Calculations on alpha-cristobalite GeO2 in No. 92 (biaxial ε_∥ = -1%, (100) plane) with r2SCAN meta-GGA yield a static permittivity of 5.4. Experiment gives unstrained GeO2 (P42/mnm) a static permittivity of 14.5 (single crystal, in the basal plane, infrared reflectance).
With DFT (PBEsol), we obtain for Hg3Pb2Se5 in R3m (remark: without LO-TO splitting) a top optical phonon of 171 cm⁻¹.
Calculations on SnRuNb6 in No. 200 with DFT (PBEsol) yield a lowest optical phonon at the zone centre (negative if imaginary) of 120.9 cm⁻¹, an electron-phonon coupling constant λ of 0.682 and an electrons' mean free path at 300 K of 2.519 nm.
With HSE06 hybrid DFT, we obtain for TiYSi in No. 129 (remark: without LO-TO splitting) a top optical phonon of 304 cm⁻¹.
With DFT (PBEsol), we obtain for Ir2Cu in No. 164 a resistivity at 300 K of 5.8 μΩ cm.
With DFT (PBEsol), we obtain for InLaOTe2 in No. 39 a calculated band gap of 0.21 eV.
Calculations on L10 PtV (uniaxial strain ∥ [001]: +2%, transverse dimensions constant) with PBEsol+D3(BJ)-ATM yield a lowest optical phonon at the zone centre (negative if imaginary) of 173.9 cm⁻¹.
With r2SCAN meta-GGA, we obtain for MgZn2O3 in P3m1 (+3% biaxial strain in the (0001) plane) a mean lattice thermal conductivity at 300 K of 29.01 W/(m K), a lattice thermal conductivity across the c axis at 300 K of 31.88 W/(m K), a lattice thermal conductivity along the c axis at 300 K of 23.27 W/(m K) and a mean lattice thermal conductivity at 300 K with a single isotope of each element of 30.82 W/(m K).
Calculations on SrMg2Sb2O8 in R-3 (on the lattice of SrMg2P2O8) with r²SCAN+D3(BJ) yield a calculated smallest direct gap of 3.193 eV.
With r2SCAN meta-GGA, we obtain for Cd2Sn2S3Se in Cm a lowest optical phonon at the zone centre (negative if imaginary) of 33.54 cm⁻¹, a mean electronic relative permittivity of 9.516 and a long-wavelength refractive index (mean over directions) of 3.085.
Calculations on TaNbW2C3 in R3m with HSE06 hybrid DFT yield an energy of formation of -0.24 eV per atom.
With SCAN, we obtain for AuK in No. 63 (remark: doubtful: it includes the strain energy of another functional's geometry) an energy of formation of -0.42 eV per atom.
Calculations on K5AuO2S in P4/mmm with DFT (PBEsol) yield an energy of formation of -1.06 eV per atom.
Calculations on AgHg2GaSe4 in I-42m with BEEF-vdW yield an energy of formation of -0.27 eV per atom.
With BLYP, we obtain for Ga3AgBa in No. 107 (biaxial ε_∥ = +2.4%, (001) plane) a calculated band gap of 0.00 eV.
Calculations on Rb2OsO2F4 in C2/m (+0.75% shear strain between [010] and [100]) with r2SCAN meta-GGA yield a calculated band gap of 1.65 eV.
Calculations on PdPtCa2 in No. 225 with WC yield a density of states within about 0.2 eV of the Fermi level of 0.250 states/eV per atom and a mean Fermi velocity of 5.371 10⁵ m/s.
With DFT (PBEsol), we obtain for KAg2Cu3P2 in R-3m a bulk modulus of 33 GPa.
Calculations on PbAg2SrS4 in No. 121 (uniaxial strain ∥ [100]: -1.5%) with r2SCAN meta-GGA yield a density of states within about 0.2 eV of the Fermi level of 0.549 states/eV per atom, an energy relative to the unstrained cell of 1.372 meV/atom and a uniaxial stress, positive in tension of -1.265 GPa.
With DFT (PBEsol), we obtain for InBaSr2 in No. 99 (remark: without LO-TO splitting) a top optical phonon of 102 cm⁻¹.
Calculations on CdS in R3m with vdW-DF-cx yield a calculated band gap of 1.06 eV. Experimentally, CdS (greenockite, P63mc) has a band gap of 2.4 eV.
Calculations on elpasolite ScAgCs2Br6 with DFT-LDA yield a calculated band gap of 2.62 eV.
Calculations on ordered HgS0.25Te0.75 in No. 156 with vdW-DF2 yield a volume of 38.2 Å³ per atom.
With EAM (force field), we obtain for Pt3Cu in I4/mmm a lowest optical phonon at the zone centre (negative if imaginary) of 105.3 cm⁻¹.
Calculations on Mo2SeTe3 in Pm (+1.5% uniaxial strain along [100]) with r²SCAN+D3(BJ) (remark: without LO-TO splitting) yield a top optical phonon of 315 cm⁻¹.
Calculations on AlAgS2 in No. 115 with HSE06 hybrid DFT yield a volume of 21.3 Å³ per atom. Experiment gives AlAgS2 (P3m1) a volume of 18.14 Å³/atom (diffraction).
Calculations on CdLiNaO2 in No. 12 (biaxial ε_∥ = +0.75%, (001) plane) with GW (G0W0@r²SCAN) yield a calculated band gap of 2.62 eV.
Calculations on As4Te3 in No. 166 with HSE06 hybrid DFT yield an energy of formation of 0.06 eV per atom.
Calculations on rock-salt ScS (uniaxial strain ∥ [001]: -2.25%) with r2SCAN meta-GGA yield a volume of 17.3 Å³ per atom. In the lab, unstrained ScS (Fm-3m) shows a volume of 17.23 Å³/atom (diffraction).
With vdW-DF2, we obtain for Al3Ni in No. 12 (remark: doubtful: it relaxed to a cell whose proportions differ from the given one's by over 8%; without LO-TO splitting) a top optical phonon of 383 cm⁻¹.
Calculations on In2AlNSb2 in P3m1 with HSE06 hybrid DFT yield a calculated band gap of 0.00 eV.
With MACE-MPA-0 (machine-learned potential), we obtain for ordered Al1.5In0.5S3 in No. 8 (biaxial ε_∥ = +2%, (001) plane) a volume of 27.0 Å³ per atom.